First-principles data

When Cs2LiInCl6 [P-3m1] is calculated with TM, the volume per atom is 27.5 Å³/atom. When Cs2LiInCl6 (R-3m) is measured, the volume is 28.02 Å³/atom (diffraction).
We ran PET-OMat-S (machine-learned potential) on NiCuAl₂ [R3m] and found that its single-crystal elastic constant C44 is 57.74 GPa, its Poisson's ratio (Hill) is 0.306, its longitudinal wave speed c_L in a polycrystal is 5.885 km/s, its v_t (polycrystal) is 3.108 km/s and its θ_D^el is 439.6 K.
We ran LDA on ScNbSn [P4/nmm] and found that its DOS near E_F (about ±0.2 eV) is 1.054 states/eV per atom.
We ran evGW0@r2SCAN on Ba₂PtSe [R3̄m] and found that its calculated direct gap E_g,dir is 2.489 eV.
We ran r2SCAN on Ga₂BAs₃ [Imm2] and found that its calculated E_gap is 0.79 eV.
When TiZrBi [I4/mmm] is calculated with r2SCAN+SOC, the E_form is -0.20 eV/atom.
We ran AK13 on ZrN2O6F2 [P-3m1] (remark: doubtful) and found that its conduction-band effective mass is 1.10 m_e.
When L12 TiPd3 [Pm-3m] is calculated with LAK (remark: doubtful: the average over energy may be far from the value at the Fermi level itself, and can even change the other way), the DOS near E_F (about ±0.2 eV) is 0.618 states/eV per atom and the ⟨v_F⟩ is 2.114 10⁵ m/s.
When Ag₃Zn₂Al [Cmmm] is calculated with PBEsol+D3(BJ), the DOS near E_F (about ±0.2 eV) is 0.208 states/eV per atom.
When Hf5Cd [P4/mmm] is calculated with HSE06, the E_form is 0.01 eV/atom.
We ran PBEsol on SrCaSbI [R3m] and found that its conduction-band effective mass is 0.37 m_e.
We ran r2SCAN on OsRuP₄ [P2/m] and found that its m_h* (harmonic average over directions) is 0.379 m_e.